First-principles data

- α-quartz SiO2 [P3221], 3 GPa: PBE0+D4 theoretical lowest direct band-gap energy E_dir 8.899 eV; vs experiment: SiO2 (P42/mnm) at ambient pressure: optical gap 8.75 eV (single crystal, 290 K, optical absorption threshold)
- MgCd2ZnSe4 [Amm2]: PBE+D3(BJ) hole effective mass mh* harmonically averaged over directions 0.253 m0
- Sn2Ge3Te5 [Cm], +2.4% biaxial strain in the (001) plane, other dimensions held: PBE E(ε) − E(0) 8.356 meV/atom, mean biaxial stress (tension positive) 1.790 GPa
- CuCdGaO3 [P3m1], 12 GPa: r2SCAN mean atomic volume 10 Å³ per atom